[r2SCAN+rVV10] K2Ni3Te4 [Fmmm]: energy separation between the two highest valence bands = 0.64 eV
[r²SCAN] LiRhS4 [P21/c, #14]: E_form = -0.70 eV atom⁻¹
[HSE] Ba5PdI4 [C2/m, #12]: maximum absolute local magnetic moment on Ba (atomic-sphere integration) = 0.17 μB
[r²SCAN] Sc3Mg2In [P4/mmm, #123]: magnitude of the In quadrupole coupling constant = 116 MHz, position of the highest-frequency peak in the indium NQR spectrum = 19.2 MHz
[r²SCAN] Sc4Ag3Au2 [P-3m1]: plasma energy = 3.00 eV, RMS Fermi velocity = 3.01 ×10⁵ m/s, ρ·λ = 18.2 ×10⁻¹⁶ Ω m², lowest plasma frequency ω_p = 2.94 eV, maximum plasma energy ħω_p = 3.03 eV, electrical resistivity times electron mean free path (ρ·λ) for transport along the best axis = 15.9 ×10⁻¹⁶ Ω m²
[r²SCAN] Ba2LaAu6 [P6/mmm, #191]: wavelength of the dip in reflectivity = 410 nm, reflectivity at the dip wavelength = 27 %
[r2SCAN shifted to the HSE06 gap] KGaPH [P3m1]: lowest photon energy with direct absorption coefficient α_dir ≥ 1 μm⁻¹ = 2.78 eV, calculated absorption threshold measured from the band-gap energy = 0.02 eV, lowest photon energy with direct absorption coefficient α_dir ≥ 10 μm⁻¹ = 3.14 eV, direct absorption coefficient at 589 nm = 0.00 per μm, photovoltaic efficiency limit of a 0.5 μm film from direct optical transitions = 7.3 %
[r2SCAN + SOC] Cs3InCl4 [Cmcm, #63]: spin splitting ΔE_VB = 0.00 meV, k-linear spin-splitting coefficient of the valence band = 0.00 eV Å, spin-splitting energy ΔE (CB) = 0.00 meV, spin-splitting coefficient α_CB = 0.00 eV Å
[r2SCAN+U] SrCaMnGaO5 [C2, #5]: O 2p electron count per atom (filled states) = 5.2, occupied O 2p band centre relative to the VBM = -2.48 eV
[HSE] LiEu4B3N6 [Im-3m, #229]: calculated band gap = 0.75 eV
[r²SCAN] SiS2 (silicon disulfide) [Pna21, #33]: mean atomic volume = 22.1 Å³ per atom; vs experiment: SiS2 (I-42d): volume 21.34 Å³/atom (diffraction)
[r²SCAN] Y5In3 [I4/mcm, #140]: worst-axis ρ_0λ = 64.4 ×10⁻¹⁶ Ω m², degree of transport spin polarisation = 13 %
[r²SCAN] BaCuTiS3 [Cmcm, #63]: saturation magnetic polarisation J_s = 0.095 T
[r²SCAN] Ag2GeAsSe4 [P1, #1]: magnitude of the As quadrupole coupling constant = 71.3 MHz, position of the highest-frequency peak in the arsenic NQR spectrum = 35.9 MHz
[r²SCAN] Zn2TiO4 (zinc orthotitanate) [C2, #5]: mean Zn Bader volume = 9.7 Å³, mean Ti Bader volume = 6.8 Å³, mean O Bader volume = 12.3 Å³
[HSE] Cs2NaErCl6 [Fm-3m] (remark: 4f levels left out): calculated band gap = 6.71 eV